Calculated properties

compound & symmetry & method & remark & enthalpy of formation [eV atom⁻¹] & expt. \\
\hline
YCuSeTe & R3̄m, #166 & GGA-PBEsol & - & -1.04 & - \\
ordered In₀.₂Al₀.₈P & I4̄m2, #119 & r2SCAN+D3(BJ) & - & -0.64 & - \\
Cd₄SnS₅ & I4/mmm, #139 & PET-MAD-S 1.6 (machine-learned potential) & - & -0.68 & - \\
Ga2PSb & Cm & GGA-PBEsol & - & -0.20 & - \\
InAl₂P₂Sb & Cm, #8 & r²SCAN & - & -0.45 & - \\
Hf₂B₃C & Imm2, #44 & HSE & - & -0.67 & - \\
ordered Ga₀.₅Al₀.₅P & P2/m, #10 & SCAN+rVV10 & doubtful: it includes the strain energy of another functional's geometry & -0.36 & - \\
Ca₂SnTe₃ & P3̄m1, #164 & GGA-PBEsol & - & -1.17 & - \\
AgPtCuAl & Pmmm, #47 & OFR2 & - & -0.36 & - \\
Ti₄CN₃ & P3̄m1, #164 & r²SCAN & - & -1.57 & - \\
MgGa₂Se₄ & P4̄2m, #111 & HSE & - & -0.91 & - \\
CSi3Ge4 & R3m & PET-MAD-S 1.6 (machine-learned potential) & - & 0.31 & - \\
RaMg₂SeS₂ & Immm, #71 & DFT-LDA & doubtful: it includes the strain energy of another functional's geometry & -1.66 & - \\
Sc₃Rh₃Ge₂Si & P6̄2m, #189 & r²SCAN & - & -1.14 & - \\
SnPb₃S₂Se₂ & Cm, #8 & r²SCAN & - & -0.61 & - \\
MgZrZn₂ & Amm2, #38 & DFT-LDA & - & -0.18 & - \\
HfB & Cmcm, #63 & RPA@r2SCAN & - & -0.73 & HfB (phase not stated): formation enthalpy = -47 kcal/mol, or -1.02 eV/atom (298 K) \\
Sr₂GaO₃H & I4mm, #107 & r2SCAN+D3(BJ) & doubtful: it includes the strain energy of another functional's geometry & -2.30 & - \\
PtGeSi & F4̄3m, #216 & DFT-LDA & - & -0.04 & - \\
La₂Zr₂O₇ & C2/m, #12 & AM05 & - & -3.45 & La2Zr2O7 (Fd-3m): formation enthalpy = -4102 kJ/mol (powder, 298 K, high-temperature oxide melt drop solution calorimetry) \\
Nb₂Se₅ & C2/m, #12 & MACE-MPA-0 (machine-learned potential) & doubtful: it relaxed to a cell whose proportions differ from the given one's by over 8% & -0.45 & - \\
Ti5Ru & Cmmm & MACE-MPA-0 (machine-learned potential) & - & -0.26 & - \\
ordered PtSi₀.₇₅Ge₀.₂₅ & R3m, #160 & r²SCAN & - & -0.48 & - \\
BaSrAg₂P₂ & P3̄m1, #164 & HSE & - & -0.84 & - \\